Computed values

Crystal  Space group  System  Functional  Remark  Result  experimental value
Li3SmBi2  P-3m1  -  DFT (r2SCAN)  -  volume 23.9 Å³ per atom  volume = 22.88 Å³/atom (200 K, diffraction)
BaSrAgBi  F-43m  (110) surface, 11.5 Å film  DFT (PBEsol)  doubtful: the gap is so narrow that the bands may be crossed or inverted  calculated band gap 0.04 eV  -
rhombohedral CuAlSe2  R3m, no. 160  -  DFT (r2SCAN)  -  lattice constant a 3.974 Å; lattice constant c 19.15 Å  -
tetragonal ScCo4Al3  P4/mmm, no. 123  neutral missing Al atom (site 3 of 3), 32-atom supercell, referenced to the pure elements  DFT (r2SCAN)  -  formation energy 3.76 eV  -
tetragonal Ti4CrN5  I4/mmm, no. 139  (001) surface, 10.4-Å-thick slab  HISS  not the ground state  calculated band gap 0.00 eV  -
BaTaRuAs2  I-4m2  Ga substituting for As, 1 in 10  PET-OMat-S (machine-learned potential)  -  substitution energy 1.40 eV  -
In2TeS4  I4/m  (100) surface, 7.3 Å film  DFT (PBEsol)  -  electron affinity 4.20 eV  -
triclinic NaSO4  P-1, no. 2  (001) surface, 5.8-Å-thick slab  hybrid DFT (HSE06)  -  electron affinity 1.71 eV  -
tetragonal ZrNi2Si2  I4/mmm, no. 139  -  mBEEF  -  density of states within about 0.4 eV of the Fermi level 0.573 states/eV per atom  -
tetragonal TiPt12Sn3  P4/mmm, no. 123  Ga dopant on a Sn site (site 1 of 2), sublattice concentration 1/6  BEEF-vdW  doubtful: it includes the strain energy of another functional's geometry  substitution energy -0.28 eV  -
Cs2ThH2S4  P-1  Br substituting for S (next to 2 Th), 1 in 16  r2SCAN+D4  doubtful  net spin moment of the cell 0.167 μB; largest spin moment on one atom 0.036 μB  -
monoclinic ordered MgYRh2Sn1.5Si0.5  Cm, no. 8  -  PET-OMat-S (machine-learned potential)  -  transverse speed of sound in a polycrystal 2.484 km/s; elastic Debye temperature 306.7 K  -
hexagonal V4GaGeC2  P-6m2, no. 187  (11-20) surface, 5.9-Å-thick slab  DFT-LDA  doubtful: it includes the strain energy of another functional's geometry  surface energy 3.02 J/m²  -
Ge2Si5  C2/m  -  SevenNet-l3i5 (machine-learned potential)  -  volume 21.3 Å³ per atom  -
La4Ag2O  I4/mmm  (100) surface, 12.4 Å film  DFT (r2SCAN)  -  work function 2.58 eV  -
tetragonal VZn2Ga  P4/mmm, no. 123  -  DFT (r2SCAN)  -  lattice constant a 3.755 Å; lattice constant c 3.883 Å; density 7.626 g/cm³; mean distance to the nearest neighbour 2.655 Å; mean distance from Zn to its 12 nearest neighbours 2.686 Å  -
tetragonal Cu2CdGeSe4  -  Sc dopant on a Cd site, sublattice concentration 1/5  hybrid DFT (HSE06)  doubtful: the moment doesn't fit the electron count, so bands are partly filled on this k-mesh  calculated widest gap near the Fermi level 0.710 eV; calculated gap between filled and empty levels 0.000 eV; net spin moment of the cell 0.750 μB; largest spin moment on one atom 0.295 μB  undoped Cu2CdGeSe4 (α, stannite type, I-42m): band gap = 1.2 eV
Hf2VS4Se2  P-3m1  -  r2SCAN+D3(BJ)  -  lattice constant a 3.568 Å; lattice constant c 17.80 Å  -
MnAlB  C2/m  neutral Al vacancy, 36-atom cell, from the pure elements  r2SCAN+rVV10  -  formation energy 2.47 eV  -
monoclinic SrAu2Sn2  P21/m, no. 11  (100) surface, 9.5-Å-thick slab  DFT (r2SCAN)  -  surface energy 0.66 J/m²  -
In3Ga3SSe5  -  Ge dopant on a Ga site (next to 1 In, 2 S and 1 Se) in a sheet, sublattice concentration 1/9  BEEF-vdW  doubtful  work function 4.93 eV  -
monoclinic Cd5HgTe6  C2, no. 5  -  MACE-MPA-0 (machine-learned potential)  -  lowest optical phonon at the zone centre (negative if imaginary) 28.08 cm⁻¹  -
orthorhombic Li2SO4  Cmcm, no. 63  -  DFT (r2SCAN)  -  lattice constant a 5.485 Å; lattice constant b 8.122 Å; lattice constant c 6.100 Å  -
Ca2IrInN  P4/mmm  Mn substituting for Ir, 1 in 6  DFT (r2SCAN)  -  lattice constant a 5.110 Å; lattice constant c 3.805 Å; mean distance from the doped site to its 2 nearest neighbours 1.865 Å; change in volume per atom -0.191 %  -